Calculations on RbBa7Sc4Nb4O24 [Cm] with r²SCAN yield a cell volume per atom of 14.0 Å3/atom.

With r²SCAN, we obtain for Mg6N9Sb2Ta [No. 12] a cell volume per atom of 10.6 Å3/atom.

With r2SCAN+rVV10, we obtain for CdF4Hg [No. 123] a cell volume per atom of 13.4 Å3/atom.

Calculations on Ag8Bi7Cl48Cs16Tl [No. 225] with HSEsol yield a cell volume per atom of 30.4 Å3/atom.

Calculations on ZrGaAl2 [P4/mmm] with r²SCAN yield a cell volume per atom of 17.0 Å3/atom.

With r²SCAN, we obtain for Rb2Mg7Mo12O32 [R-3m] a cell volume per atom of 12.1 Å3/atom.

Calculations on Ca2Hf3S8 [Pbam] with r²SCAN yield a cell volume per atom of 24.7 Å3/atom.

Calculations on lead monosulfide [No. 128] with r2SCAN+rVV10 yield a cell volume per atom of 26.3 Å3/atom. In the lab, PbS (Fm-3m) shows a volume of 25.86 Å³/atom (120 K, diffraction).

With r²SCAN, we obtain for Bi2Ir3Pt2Sn4 [No. 164] a cell volume per atom of 21.7 Å3/atom.

Calculations on B4Ir3Mg [No. 63] with r²SCAN yield a cell volume per atom of 10.7 Å3/atom.

Calculations on GaInSc6 [No. 225] with r²SCAN yield a cell volume per atom of 22.2 Å3/atom.

Calculations on CdHgN8Ti9Zn2 [No. 156] with r²SCAN yield a cell volume per atom of 11.5 Å3/atom.

With r2SCAN+U, we obtain for Fe2Ga2La2O13Sr4 [No. 65] a cell volume per atom of 13.4 Å3/atom.

With r²SCAN, we obtain for BaPt2Sn [No. 59] a cell volume per atom of 26.0 Å3/atom.

Calculations on HfTa3Ir4Ge4 [P-43m] (no spin) with r²SCAN yield a cell volume per atom of 18.1 Å3/atom.

With r2SCAN+rVV10, we obtain for BaLa11 [No. 164] a cell volume per atom of 38.6 Å3/atom.

With r²SCAN, we obtain for manganese distannide [No. 140] a cell volume per atom of 21.1 Å3/atom. Measurements on MnSn2 (I4/mcm) find a volume of 20.13 Å³/atom (diffraction).

Calculations on La4Si4O13 [Pc] with r²SCAN yield a cell volume per atom of 14.6 Å3/atom.

Calculations on Au2BiPr4Y [No. 140] with r2SCAN+rVV10 yield a cell volume per atom of 29.2 Å3/atom.

Calculations on C3Ta2W [No. 186] with r²SCAN yield a cell volume per atom of 10.9 Å3/atom.

Calculations on Li5W3O11(OH) [P-1] with r²SCAN yield a cell volume per atom of 12.9 Å3/atom.

Calculations on PdSe2Tl [No. 63] with r²SCAN yield a cell volume per atom of 26.2 Å3/atom.

With r²SCAN, we obtain for AgS2Tm [No. 62] a cell volume per atom of 21.9 Å3/atom.

With r²SCAN, we obtain for Y3Ni [Cmcm] (no spin) a cell volume per atom of 27.0 Å3/atom.

With GGA-PBEsol, we obtain for CuNi8PSi12Zn2 [No. 216] a cell volume per atom of 13.0 Å3/atom.

Calculations on divanadium pentoxide [No. 12] with HSE yield a cell volume per atom of 13.8 Å3/atom. As measured, it has a volume of 12.42 Å³/atom (diffraction).

With r²SCAN, we obtain for Zr2O3 [P-3m1] a cell volume per atom of 11.3 Å3/atom.

Calculations on FNbO9TiV2 [No. 85] with r2SCAN+U+rVV10 yield a cell volume per atom of 12.4 Å3/atom.

Calculations on Cu3LiO4 [No. 10] with r²SCAN yield a cell volume per atom of 10.2 Å3/atom.

With r²SCAN, we obtain for As5Cd6Cl5Si2 [No. 5] a cell volume per atom of 25.6 Å3/atom.

Calculations on Pt2Zn [No. 164] with r²SCAN yield a cell volume per atom of 14.7 Å3/atom.

With r²SCAN, we obtain for Ti2MoTe2S4 [R-3m] a cell volume per atom of 22.4 Å3/atom.